Calculated properties

## CdI2 [R3m]
SevenNet-l3i5+D3(BJ) (machine-learned potential) results
volume: 35.5 Å³ per atom
measured: volume = 35.47 Å³/atom (diffraction)

## ordered Ta0.75Nb0.25P [Pmm2]
PET-OMat-S (machine-learned potential) results
volume: 16.0 Å³ per atom

## Li2TaNbO6 [R-3], (0001) in-plane biaxial strain of -1%
PBE results
volume: 10.7 Å³ per atom

## vacancy-ordered double perovskite Cs2SnCl6 [Fm-3m]
PBEsol results
volume: 31.1 Å³ per atom
measured: volume = 30.77 Å³/atom (diffraction)